1. Mg14ZnAl (space group Amm2), neutral oxygen at an interstitial site (O(i)), 32-atom supercell, referenced to the pure elements: MACE-MPA-0 (machine-learned potential) formation energy E_f -4.40 eV
2. ordered In0.5Ga0.5Se (space group Cm), freestanding sheet, 2 monolayers: PBE+D3(BJ) mh* (harmonic average over directions) 2.366 m_0
3. α-stannous oxide (space group P4/nmm), freestanding sheet, 2 monolayers: optB86b-vdW VBM depth below vacuum 4.70 eV [experiment: SnO (P4/nmm): ionisation energy = 4.65 eV (film, p-type, measured in air, photoelectron spectroscopy in air)]
4. InAlSe2Te (space group Cm): PBE+D3(BJ) average spacing between adjacent layers 9.632 Å
5. AlGaNP (space group P3m1): r²SCAN+D3(BJ)-ATM volume 15.4 Å^3/atom
6. SnPt2Se6 (space group P-3m1), selenium-site antimony (Sb(Se)) (site 1 of 3), 1 out of 24: DFT-PBE (remark: doubtful: it includes the strain energy of another functional's geometry) energy of substitution 0.48 eV
7. AlIn2GaO6 (space group R3): DFT-PBE CBM effective mass 0.22 m_0
8. (010) RhCo2 surface (space group Immm), 3.6 Å thick film: DFT (LDA) N(E) within ~0.2 eV of EF 1.803 states/eV per atom, spin polarization near the Fermi level -50.56 %, maximum spin magnetic moment on a single atom 1.851 μB
9. Mg6Se2STe3 (space group P-62m): DFT (LDA) (remark: doubtful: it includes the strain energy of another functional's geometry) enthalpy of formation -1.05 eV atom⁻¹
10. ZrMoTe8 (space group P422): DFT-PBE N(E) within ~0.2 eV of EF 0.282 states/eV per atom
11. ordered SnS0.25Se1.25Te0.5 (space group P3m1): PBE+D3 N(E) within ~0.4 eV of EF 0.278 states/eV per atom
12. Mn2CdSi (space group P4/mmm), silicon-site indium (In(Si)), 25% In-doped: DFT-PBE N(E) within ~0.4 eV of EF 0.639 states/eV per atom, spin polarization near the Fermi level -37.88 %, total spin moment per cell 18.61 μB, maximum spin magnetic moment on a single atom 2.305 μB
13. TiAl (titanium aluminide) (space group P4/nmm), (100) face, 8.4 Å thick film: DFT (r2SCAN) N(E) within ~0.2 eV of EF 0.914 states/eV per atom
14. ordered W0.5Mo0.5Se2, freestanding sheet: DFT (r2SCAN) CBM depth below vacuum 3.72 eV
15. chalcopyrite zinc tin phosphide (space group I-42d), tin-site antimony (Sb(Sn)), 1 out of 8: DFT-PBE (remark: doubtful: it includes the strain energy of another functional's geometry) energy of substitution 1.23 eV
16. (110) rock-salt strontium telluride surface (space group Fm-3m), 7.1 Å thick film: WC computed energy gap 1.07 eV [experiment: bulk SrTe (Fm-3m): smallest direct gap = 3.6 eV (optical spectroscopy)]
17. WP (tungsten phosphide) (space group I4_1md), (110) face, 6.8 Å thick film: DFT-PBEsol N(E) within ~0.2 eV of EF 0.744 states/eV per atom
18. (100) beta-gallium(III) oxide surface (space group C2/m), 18.2 Å thick film: SevenNet-0 (machine-learned potential) surface energy per unit area 0.46 J m⁻²
19. AlBN2 (space group P3m1): DFT-PBE computed maximum gap around the Fermi energy 4.241 eV, computed energy of the lowest unoccupied state relative to the highest occupied state 4.241 eV
20. B4As3Sb (space group Cm), arsenic-site silicon (Si(As)) (site 1 of 3), 8.33% Si-doped: DFT (r2SCAN) unit-cell parameter a 11.51 Å, lattice parameter b 3.452 Å, lattice parameter c 6.009 Å, mean dopant-site bond length (CN = 4) 2.040 Å, lattice volume change on a per-atom basis -0.529 %
21. In2AlP3 (space group P3m1), (11-20) surface, 8.1 Å film: DFT-PBE (remark: doubtful: it includes the strain energy of another functional's geometry) surface energy per unit area 0.61 J m⁻²
22. HfTaZr6Si8 (space group Pm): DFT (LDA) average distance from Hf to its 7 nearest neighbors 2.714 Å, average distance from Ta to its 7 nearest neighbors 2.690 Å
23. modified-fluorite ruthenium(IV) oxide, oxygen-site chlorine (Cl(O)), 1 out of 16: DFT-PBEsol energy of substitution 2.81 eV
24. ordered Al0.5Ga0.5H3 (space group Imma), aluminum-site tin (Sn(Al)), 1 out of 4: DFT (LDA) energy of substitution 2.13 eV
25. SnS2, neutral S vacancy in a sheet, 36-atom cell: DFT (r2SCAN) CBM depth below vacuum 5.09 eV
26. Nb3Mo3N4 (space group P4mm): SevenNet-0 (machine-learned potential) c44 13.34 GPa
27. (110) zinc-blende gallium(III) arsenide surface, 16.3 Å thick film: PBE+D3(BJ) CBM depth below vacuum 4.06 eV [experiment: electron affinity = 4.07 eV (single crystal, (110) face, photoelectric threshold minus gap)]
28. SiSn (space group R-3m), Al substituting for Sn, 25% Al: r²SCAN+rVV10 N(E) within ~0.4 eV of EF 0.201 states/eV per atom
29. Th3Rh3Al2Ga (space group Amm2): DFT (r2SCAN) density 10.19 g/cm3, avg. NN distance rNN 2.786 Å, unit-cell parameter a 4.143 Å, lattice parameter b 12.38 Å, lattice parameter c 7.172 Å, average distance from Al to its 6 nearest neighbors 2.754 Å
30. (11-20) ordered In0.5Al0.5N surface (space group P3m1), 5.0 Å thick film: DFT (r2SCAN) CBM depth below vacuum 4.35 eV
31. theta-aluminum oxide: HSEsol computed energy gap 6.36 eV [experiment: band gap = 7.4 eV (θ)]
32. Pt3SSe5 (space group Cm), selenium-site antimony (Sb(Se)) (site 5 of 5), 1 out of 15: rev-vdW-DF2 energy of substitution 0.02 eV